Computed values

Q: What does DFT (r2SCAN) give for InP3Sb4 (Cm) (on the lattice of InB3Sb4)?
A: The avg. NN distance r$_{NN}$ is 2.545 Å and the average of the 4 shortest interatomic distances from the P site is 2.525 Å.

Task: estimate the DFT (PBEsol) result for SnGe$_6$Si (R3m, #160).
Answer: average volume per atom 23.9 Å3/atom

Task: estimate the DFT (PBEsol) result for Ni$_2$ZnSb (Fm$\bar{3}$m, #225).
Answer: average volume per atom 13.5 Å3/atom

Task: estimate the MACE-MPA-0 (machine-learned potential) result for WP2 (Cmc21) (-1% biaxial strain in the (100) plane).
Answer: average volume per atom 14.4 Å3/atom
Experiment gives unstrained WP2 (Cmc21) a volume of 14.64 Å³/atom (diffraction).

Task: estimate the DFT (PBEsol) result for Sc$_3$AlN$_4$ (Cmmm, #65) (remark: without LO-TO splitting).
Answer: highest Γ-point phonon frequency 692 cm-1

Task: estimate the DFT (PBEsol) result for LaCuTe (P$\bar{6}$m2, #187) (in the LaPdTe lattice) (remark: without LO-TO splitting).
Answer: highest Γ-point phonon frequency 166 cm-1

Task: estimate the hybrid DFT (HSE06) result for Ta (tantalum) (Im$\bar{3}$m, #229) (biaxially strained by -1% in the (111) plane).
Answer: density of states within about 0.2 eV of the Fermi energy 1.071 states/eV per atom, avg. Fermi velocity v$_F$ 7.087 10⁵ m/s, elastic strain energy 3.267 meV/atom and mean in-plane normal stress in the tension-positive convention -3.202 GPa

Task: estimate the hybrid DFT (HSE06) result for La$_2$Sc$_2$Si$_2$N (I4/mmm, #139) (remark: without LO-TO splitting).
Answer: highest Γ-point phonon frequency 441 cm-1

Q: What does DFT-LDA give for α-NaFeO2-type SrHfN$_2$?
A: The average volume per atom is 13.7 Å3/atom.

Q: What does GW (G0W0@r2SCAN) give for Ti$_4$Ni$_4$In$_2$BiSb (I$\bar{4}$, #82) (biaxially strained by -0.5% in the (001) plane)?
A: The theoretical band gap is 0.74 eV.

Task: estimate the PET-OMat-S (machine-learned potential) result for HgAlPSe (R3m, #160).
Answer: average volume per atom 24.8 Å3/atom

Q: What does GFN1-xTB (tight binding) give for In$_2$Al$_3$P$_4$As (R3m, #160)?
A: The C$_{44}$ is 21.61 GPa, the Voigt-Reuss-Hill Poisson ratio ν$_{VRH}$ is 0.330, the Vickers hardness (empirical model) is 3.850 GPa, the isotropic aggregate V$_P$ is 5.280 km s⁻¹, the S-wave velocity of the polycrystalline material is 2.658 km s⁻¹ and the Debye temperature (elastic) is 310.1 K.